* Nb3Co3Ir2 [Pmmm]: r2SCAN meta-GGA magnetic moment 0.00 Bohr magnetons per atom
* orthorhombic AuPd4 [Immm, no. 71]: r2SCAN meta-GGA magnetic moment 0.26 Bohr magnetons per atom
* orthorhombic NbMnSr2O6 [Pnma, no. 62]: r²SCAN+U magnetic moment 0.00 Bohr magnetons per atom
* rhombohedral Ga4Rh2Co [R-3m, no. 166]: r2SCAN meta-GGA magnetic moment 0.00 Bohr magnetons per atom
* orthorhombic GaCu2Sc6 [Immm, no. 71]: r2SCAN meta-GGA magnetic moment 0.04 Bohr magnetons per atom
* monoclinic EuSrLiTeO6 [Pc, no. 7]: r2SCAN meta-GGA magnetic moment 0.60 Bohr magnetons per atom
* orthorhombic AgCo2Sc8 [Imm2, no. 44]: r2SCAN meta-GGA magnetic moment 0.00 Bohr magnetons per atom
* hexagonal AlCuTi4C2 [P-6m2, no. 187]: r2SCAN meta-GGA magnetic moment 0.08 Bohr magnetons per atom
* triclinic Co3CuTl2F12 [P1, no. 1]: r²SCAN+U magnetic moment 0.00 Bohr magnetons per atom
* NiRhPd6 [P4/mmm]: r2SCAN meta-GGA magnetic moment 0.56 Bohr magnetons per atom
* orthorhombic NbMnTe5 [Cmcm, no. 63]: r²SCAN+rVV10 magnetic moment 0.00 Bohr magnetons per atom
* tetragonal Au3Fe [P4/mmm, no. 123]: r2SCAN meta-GGA magnetic moment 0.00 Bohr magnetons per atom [expt.: Au3Fe (alloy, Fm-3m): saturation moment per atom 0.725 μB]
* tetragonal SnNiPt2 [P4/mmm, no. 123]: r2SCAN meta-GGA magnetic moment 0.00 Bohr magnetons per atom
* tetragonal PdFeTi2 [P4/mmm, no. 123]: r2SCAN meta-GGA magnetic moment 0.00 Bohr magnetons per atom
* orthorhombic RhCuSr2O5 [Cmc21, no. 36]: r²SCAN+U magnetic moment 0.00 Bohr magnetons per atom
* Ag6CuF12 [P-1]: r²SCAN+U magnetic moment 0.00 Bohr magnetons per atom
* FePdPt4P [P4/mmm]: r2SCAN meta-GGA magnetic moment 0.00 Bohr magnetons per atom
* triclinic C16H20NiO10 [P-1, no. 2]: r²SCAN+rVV10 magnetic moment 0.04 Bohr magnetons per atom
* tetragonal Al3V2 [P4/m, no. 83]: r2SCAN meta-GGA magnetic moment 0.00 Bohr magnetons per atom
* orthorhombic CuZnO5As [Pnnm, no. 58]: r2SCAN meta-GGA magnetic moment 0.00 Bohr magnetons per atom
* monoclinic ZnPd3Ni [C2/c, no. 15]: r2SCAN meta-GGA magnetic moment 0.24 Bohr magnetons per atom
* trigonal NbLi2K3F9 [P-3m1, no. 164]: r2SCAN meta-GGA magnetic moment 0.07 Bohr magnetons per atom
* SrCo2(AsO4)2 [P-1]: r²SCAN+U magnetic moment 0.00 Bohr magnetons per atom
* NbV5Ga2 [Pbam]: r2SCAN meta-GGA magnetic moment 0.07 Bohr magnetons per atom
* AuCrO4 [P21/m]: r²SCAN+U magnetic moment 0.00 Bohr magnetons per atom
* monoclinic Pu2TlRbCl8 [P2/m, no. 10]: r²SCAN+rVV10 magnetic moment 0.00 Bohr magnetons per atom
* tetragonal Al4MnCr [P4/mmm, no. 123]: r2SCAN meta-GGA magnetic moment 0.07 Bohr magnetons per atom
* hexagonal Au5Eu [P6/mmm, no. 191]: r2SCAN meta-GGA magnetic moment 1.18 Bohr magnetons per atom [expt.: net moment 1.17 μB/atom (at 2 K, by magnetisation measurements, on a single crystal)]
* lithiophilite (LMP): r²SCAN+U magnetic moment 0.00 Bohr magnetons per atom
* SrTiF5 [P21/c]: r²SCAN+U magnetic moment 0.00 Bohr magnetons per atom
* K3Ni2O4 [P21/m]: r²SCAN+U magnetic moment 0.11 Bohr magnetons per atom
* monoclinic ZrFe2F8 [C2/m, no. 12]: r²SCAN+U magnetic moment 0.00 Bohr magnetons per atom